Simulation summary

| compound | space group | experiment | functional | incompressibility [GPa] |
|---|---|---|---|---|
| tetragonal Fe₂As | P4/nmm | bulk modulus 168.6 GPa (high-pressure synchrotron X-ray diffraction) | optB86b-vdW | 156 |
| α-Mg₃Bi₂ | P3̄m1 | bulk modulus 37 GPa (trigonal CaAl2Si2-type, 300 K, equation of state fit to powder XRD) | rev-vdW-DF2 | 37 |
| V | Im-3m | bulk modulus 161.9 GPa (bcc) | PBEsol | 198 |
| langbeinite-type Tl₂Cd₂(SO₄)₃ | - | - | vdW-DF-cx | 35 |
| rhombohedral Bi | - | bulk modulus 31.5 GPa (300 K) | PBE+D3, Reuss's bound, as under hydrostatic pressure | 38 |
| monoclinic Ni₃Sn₄ | C2/m | - | r²SCAN | 112 |
| tetragonal TbPO₄ | I4₁/amd | - | AM05, Reuss's bound, as under hydrostatic pressure | 138 |
| skutterudite CoP₃ | - | bulk modulus 152 GPa (skutterudite) | BLYP | 122 |
| delafossite CuCrO₂ | - | bulk modulus 156.7 GPa (powder, high-pressure X-ray diffraction) | PBE0 | 173 |
| scheelite-type CaMoO₄ | - | bulk modulus 81.5 GPa (powellite (scheelite type), K' fixed at 4, high-pressure X-ray diffraction) | vdW-DF-cx | 81 |
| calcite-type MnCO₃ | - | bulk modulus 108 GPa (compression equation of state) | rev-vdW-DF2 | 105 |
| HfNiSn half-Heusler | - | - | HSE06 | 138 |
| rhombohedral Be₂SiO₄ | R3̄ | bulk modulus 208.6 GPa (phenakite, 298 K) | HSEsol | 196 |
| rock-salt TbN | - | bulk modulus 176 GPa (high-pressure X-ray powder diffraction to 43 GPa) | BEEF-vdW | 156 |
| B2 MgAg | Pm3̄m | bulk modulus 68.6 GPa (beta', single crystal, 77 K, from single-crystal elastic constants) | SCAN | 76 |
| B1 CaSe | - | bulk modulus 51 GPa (equation of state) | optB88-vdW | 52 |
| body-centered cubic Li | - | bulk modulus 11.6 GPa (300 K) | PET-MAD, Reuss's bound at 300 K, on a structure that the potential relaxed and DFT didn't | 11 |
| rutile GeO₂ | - | bulk modulus 258.85 GPa (rutile, 293 K, adiabatic, Hill average of single-crystal constants, ultrasonic pulse) | vdW-DF-cx | 229 |
| bütschliite K₂Ca(CO₃)₂ | - | bulk modulus 48.8 GPa (single crystal, 298 K, single-crystal synchrotron XRD in helium to 6 GPa) | r²SCAN+D3, Reuss's bound, as under hydrostatic pressure | 51 |
| orthorhombic Mo₂BC | Cmcm | - | r²SCAN+D3 | 342 |
| tongbaite (Cr₃C₂) | - | bulk modulus 319 GPa (polycrystal, ultrasonic interferometry) | revPBE+D3 | 346 |
| spinel Sn₃N₄ | - | bulk modulus 158 GPa (powder, high-pressure X-ray diffraction in argon) | revPBE | 151 |
| trigonal LiCaAlF₆ | P3̄1c | - | MS2 | 74 |
| orthorhombic NdScO₃ | Pnma | - | PBE | 158 |
| fcc Al | - | bulk modulus 75.5 GPa (293 K) | rVV10 | 79 |
| AlB2-type ZrB₂ | - | bulk modulus 218 GPa | optB88-vdW | 237 |
| 1T-TiSe₂ | - | - | r²SCAN+rVV10, Reuss's bound, as under hydrostatic pressure | 31 |
| alunite (KAl₃(SO₄)₂(OH)₆) | - | - | PBEsol, Reuss's bound at 300 K, on the crystal relaxed again in that | 47 |
| monoclinic CePO₄ | P2₁/c | bulk modulus 121 GPa (polycrystal) | revPBE+D3 | 109 |
| hexagonal CsMnBr₃ | P6₃/mmc | - | revTPSS | 11 |
| α-Mg₂SiO₄ | - | bulk modulus 127 GPa (olivine, 300 K) | revPBE+D3 | 126 |
| NaCl-type YbS | - | bulk modulus 72 GPa (298 K) | vdW-DF2 | 54 |